FeSnF6·6H2O (R-3): theory against experiment

Volume: experiment: 10.83 Å³/atom (diffraction) | calculated: r²SCAN+U+rVV10 10.23 Å³/atom